triclinic SrCaMg2O8 (P-1) by GGA-PBEsol => formation energy per atom -1.9 eV/atom
rhombohedral Y2ScInN4 (R3m) by PET-MAD-S 1.6 (machine-learned potential) => second-order elastic constant C44 90.63 GPa
LuOs2Si2 (I4/mmm), (100) surface, 8.2 Å film by r²SCAN+rVV10 (remark: doubtful: it includes the strain energy of another functional's geometry) => surface energy γ 2.9 J/m2
Si3C (P-4m2), P substituting for Si (next to 2 C), 1 in 24 by GFN1-xTB (tight binding) => electronic density of states near the Fermi level (within about 0.4 eV) 0.162 states/eV per atom
orthorhombic TiNbB2 (Amm2), neutral missing Nb atom, 28-atom supercell, elemental reference states by PET-MAD-S 1.6 (machine-learned potential) => E_form 4.9 eV
LaMg4Si3 (P4/mmm), neutral H interstitial, 32-atom cell by GGA-PBEsol => largest displacement of a host atom 0.235 Å
Al7GaP4As4 (Pmm2), neutral As-on-P antisite (next to 4 Al), 32-atom cell, from the pure elements by rSCAN (remark: doubtful: it includes the strain energy of another functional's geometry) => E_form 0.2 eV
PbBrI (R3m), sheet, 1 layer by rSCAN (remark: doubtful) => EA 3.7 eV
FeB-type TiSi (001) (Pnma), 5.0 Å thick film by PET-OMAD-S (machine-learned potential) => surface energy γ 2.4 J/m2
Ga2InAsSb2 (P3m1), Sn substituting for Sb (next to 1 Ga and 3 In), 1 in 8 by GGA-PBEsol => electronic density of states near the Fermi level (within about 0.4 eV) 0.121 states/eV per atom
rhombohedral BiSb (11-20) (R3m), 13.3 Å thick film by HSEsol => calculated Eg^dir 0.532 eV
kyanite (Al2SiO5) (P-1), neutral missing Si atom (site 1 of 2), 32-atom supercell, elemental reference states by r²SCAN+rVV10 (remark: doubtful: it includes the strain energy of another functional's geometry) => E_form 15.1 eV
rhombohedral FeMg3S8 (R-3), N atom occupying a S lattice site (next to 1 S), doped with 6.25% nitrogen by GGA-PBEsol => unit-cell edge length a 8.124 Å, c 10.25 Å, mean separation between the doped site and its nearest neighbour (NN) 1.729 Å, relative change in volume per atom -3.510 %
trigonal CdBeSeTe (11-20) (P3m1), 12.5 Å thick film by PBE+D3(BJ) (remark: doubtful: it includes the strain energy of another functional's geometry) => surface energy γ 0.5 J/m2
tetragonal LaNiBN (P4/nmm), neutral B antisite on the Ni site, 32-atom supercell, elemental reference states by MACE-MPA-0 (machine-learned potential) => E_form 1.4 eV
monoclinic Si3GeC2O4 (C2) by PBE+D3(BJ) => compression modulus 73 GPa
Sc2InGaN4 (Cmmm), neutral Ga vacancy, 32-atom cell by GGA-PBE => avg. 1NN radial relaxation around the defect (+ outward, − inward) 0.178 Å, largest displacement of a host atom 0.220 Å
Hf2CO (R-3m), (10-10) surface, 4.7 Å film by GGA-PBE => surface energy γ 2.2 J/m2
trigonal Cd6SeS5 (P31m) by PBEsol+D3 => formation energy per atom -0.7 eV/atom
monoclinic ordered Sn0.2Si0.3Ge0.5 (Cm), Ga atom occupying a Si lattice site (site 2 of 3), 1/9 substitution by DFT-LDA (remark: doubtful) => substitution energy E_sub -0.2 eV
IrSbS (Pmn21) by DFT-LDA => average volume per atom 19 A^3/atom; vs expt.: IrSbS (Pca21): volume 18.23 Å³/atom (diffraction)
hexagonal Mn3Sn (0001) (P63/mmc), 8.5 Å thick film by GGA-PBEsol => work function 4.5 eV
β-FeB, Co atom occupying a Fe lattice site, doped with 25% cobalt by r²SCAN => electronic density of states near the Fermi level (within about 0.4 eV) 0.597 states/eV per atom, spin polarization near the Fermi level -31.75 %, net spin magnetization integrated over the cell 5.078 μ_B, largest on-site spin moment 1.931 μ_B
orthorhombic TaAlB4 (Pmmm), neutral missing B atom (site 1 of 2), 24 atoms per supercell by GGA-PBEsol => electronic density of states near the Fermi level (within about 0.4 eV) 0.146 states/eV per atom